4H-zinc sulphide by r²SCAN -> calculated density 4.13 g cm⁻³, ΔE vs. competing phases -598 meV atom⁻¹, cohesion energy 3.19 eV atom⁻¹ [measured: ZnS (phase not stated): density = 4.09 g/cm³ (Irtran 2), cohesive energy = 3.18 eV per atom (bulk 3D crystal)]
In2TeSe in P-6m2 by r2SCAN+rVV10 -> calculated density 5.58 g cm⁻³, ΔE vs. competing phases 19 meV atom⁻¹, cohesion energy 3.15 eV atom⁻¹
aluminum selenide in Cc by r²SCAN -> rigidity modulus 23.3 GPa, elastic modulus (E) 57 GPa
Fe3Al2Si3 in P-1 by r²SCAN -> atomic volume 12.0 Å^3/atom [measured: volume = 12.54 Å³/atom (293 K, diffraction)]
Ga2GeTe in I-42d by AFQMC on cohesion (with the RPA's size correction) -> AFQMC cohesive energy 3.31 eV atom⁻¹, relative correlation contribution to the cohesive energy 47.2 %
SrN2 in I4/mmm by r²SCAN -> calculated density 4.15 g cm⁻³, ΔE vs. competing phases -185 meV atom⁻¹, cohesion energy 4.45 eV atom⁻¹, density of states at the Fermi level 0.04 per eV per atom
MnCrF5 in C2/c by r2SCAN+U -> rigidity modulus 37 GPa, elastic modulus (E) 96 GPa
Mn3WO6 in R-3 by r2SCAN+U+rVV10 (remark: the magnetic order is undecided) -> largest atomic magnetic moment 4.13 μB, saturation magnetisation μ_0M_s 0.00 T, lowest energy among non-FM spin configurations, referenced to FM -15 meV per magnetic atom [measured: Mn3WO6 (Ni3TeO6-type, R3): ordered moment = 4.4 μB (for Mn, 5 K, neutron powder diffraction)]
Ag2HgSnSe2S2 in C2, (20-1) surface by r2SCAN+rVV10 (remark: perhaps lowered by a distortion) -> E_surf 0.44 J m⁻²
Li2CaSiO4 in I-42m, (001) surface by r²SCAN (remark: may be polar) -> E_surf 2.23 J m⁻²
Ni6O7 in P-1, (11-1) surface by r²SCAN -> E_surf 1.16 J m⁻²
c-zirconium(IV) nitride by HSE -> computed E_g (direct) 1.56 eV [measured: band gap = 1.6 eV (cubic (c-Zr3N4))]
HfCuGa in P63/mmc by MS2 -> E_form -0.42 eV atom⁻¹
ScVO3 in Ibca by r2SCAN+U -> calculated density 4.29 g cm⁻³, ΔE vs. competing phases 11 meV atom⁻¹
Hf2TiO6 in Pbcn by HSE -> computed E_g 5.12 eV
K2AuBi in Cmcm, (100) surface by r²SCAN -> ionization potential (IP) 1.93 eV
Zn3Ni2Mn4O12 in C2/c by r2SCAN+U -> largest atomic magnetic moment 3.34 μB, saturation magnetisation μ_0M_s 0.54 T, lowest energy among non-FM spin configurations, referenced to FM -15 meV per magnetic atom
YNb2O5N in P21/c by HSE -> computed E_g 3.51 eV
Ba3CrO5 in I4/mcm by r2SCAN+U -> largest atomic magnetic moment 1.49 μB, saturation magnetisation μ_0M_s 0.00 T, lowest energy among non-FM spin configurations, referenced to FM -1 meV per magnetic atom
MgAuGa in P-62m by r²SCAN -> rigidity modulus 36 GPa, elastic modulus (E) 94 GPa
TiWB2 in Amm2 by r²SCAN -> E_form -0.82 eV atom⁻¹
nickel tellurite in Pnma by HSEsol -> net magnetic moment μ 0.00 μB per atom
NbVCr in Imma by PBEsol+DMFT at 600 K with a fixed double counting, paramagnetic -> computed paramagnetic-phase band gap from dynamical mean-field theory 0.0 eV, effective mass enhancement from dynamical mean-field theory 1.20, DMFT electronic specific heat coefficient per formula unit 4.2 mJ/(mol K²), maximum root-mean-square z component of the instantaneous local moment in DMFT 2.00 μB, maximum persistent local magnetic moment along one axis in the paramagnetic state (DMFT) 0.10 μB
As2Se5 in P21/c by r²SCAN -> calculated density 4.15 g cm⁻³, ΔE vs. competing phases 41 meV atom⁻¹, cohesion energy 2.69 eV atom⁻¹ [measured: As2Se5 (amorphous, glass): density = 4.53 g/cm³]
Li3FeO3 in Pnma by r²SCAN -> largest atomic magnetic moment 3.52 μB, saturation magnetisation μ_0M_s 0.00 T, lowest energy among non-FM spin configurations, referenced to FM -211 meV per magnetic atom
TiFeSi in P-62m by r²SCAN -> E_form -0.65 eV atom⁻¹
Sc2ZrWO8 in I-4 by G0W0 with the Bethe-Salpeter equation (from r2SCAN) (remark: estimated for the indirect exciton, with the direct one at 4.05 eV) -> computed G0W0+BSE optical gap 3.93 eV
NaScS2 in R-3m, (10-17) surface by r²SCAN -> E_surf 0.56 J m⁻²
rocksaline MgMoN2 by GW (G₀W₀@r2SCAN) -> computed E_g 1.27 eV
MgMn8Si10O30 in P1, (01-1) surface by r²SCAN -> E_surf 0.68 J m⁻²
PtC8S4F12 in P21/c, (10-1) surface by r2SCAN+D4 -> E_surf 0.09 J m⁻²
FePt2Be in I4/mmm by r²SCAN -> atomic volume 13.0 Å^3/atom